| Crystal | Symmetry | Case | experiment | Functional | Remark | Result |
|---|---|---|---|---|---|---|
| karrooite (Ti2MgO5) | - | Zr-for-Ti substitution, 1 of 12 replaced | undoped Ti2MgO5 (pseudobrookite, Cmcm): band gap 3.4 eV | HSE06 | - | computed widest gap near the Fermi level 4.609 eV; computed gap between filled and empty levels 4.609 eV |
| ScSr2O3F | P4/nmm | neutral Sr monovacancy (22-fold site), supercell of 28 atoms | undoped ScSr2O3F (K2MgF4-type layered perovskite, I4/mmm): band gap 5.38 eV (powder, diffuse reflectance spectroscopy) | PBEsol | doubtful: the moment doesn't fit the electron count, so bands are partly filled on this k-mesh | computed widest gap near the Fermi level 3.863 eV; computed gap between filled and empty levels 0.000 eV |
| YScO3 | Pnma | Re substituting for Sc, 1 in 8 | YScO3 (amorphous): band gap 6.0 eV (film) | DD-RSH-CAM | doubtful | computed widest gap near the Fermi level 3.081 eV |
| Tl4LiF5 | I4/m | - | - | HSE06 | - | computed widest gap near the Fermi level 3.128 eV; computed gap between filled and empty levels 3.128 eV |